DFT results

| crystal | space group | case | method | remark | valence band maximum below the vacuum level [eV] | experiment |
|---|---|---|---|---|---|---|
| (11-20)-oriented Cl1 I1 K2 surface | R-3m | film 11.4 angstroms in thickness | WC | - | 5.02 | - |
| Ge1 Sb4 Se8 Sn1 | C2/m | 2D form, 2-layer | DFT-HSE06 | - | 5.45 | - |
| BiSb3Se3Te3 | Cm | sheet, 1 layer | DFT-HSE06 | doubtful | 5.81 | - |
| CuPt-ordered GaAlAs2 | R3m | (11-20) surface, 8.0 Å film | revPBE | - | 5.09 | - |
| Ga2AlAs3 | Imm2 | (010) surface, 12.1 Å film | DFT (LDA) | - | 5.19 | - |
| Mo3 Se5 Te1 | - | 2D form | DFT-PBE | doubtful | 5.05 | - |
| SnBeS2 | Cm | sheet, 3 layers | HSE06@PBE | doubtful | 6.41 | - |
| (11-20)-oriented Cd1 S1 Se1 Zn1 surface | P3m1 | film 4.0 angstroms in thickness | HSE06@PBE | - | 6.79 | - |
| B2 C1 Se1 | - | 2D form | HSE06@PBE | doubtful | 4.23 | - |
| (0001)-oriented Al1 Ga1 O3 surface | R-3 | film 4.5 angstroms in thickness | WC | - | 6.01 | - |
| SnGe | F-43m | (110) surface, 8.6 Å film, hydrogen-capped | PBE+SOC | - | 4.46 | - |
| zinc-blende GaP | F-43m | (110) surface, 17.3 Å film | vdW-DF-C09 | - | 5.17 | ionisation energy 6.01 eV ((110) face) |
| (10-10)-oriented Mg1 S1 surface | P6₃mc | film 10.5 angstroms in thickness | DFT-r2SCAN | - | 4.48 | - |
| (100)-oriented GdFeO3-type BaZrS₃ surface | - | film 14.2 angstroms in thickness | HSE06@PBE | - | 6.56 | - |
| PbMgSe2 | R-3m | (11-20) surface, 6.1 Å film | HSE06@PBE | - | 4.76 | - |
| Al1 As1 | - | (110)-oriented slab, thickness of about 12 Å, with substitution of the outermost As by Sb | DFT-r2SCAN | - | 4.95 | - |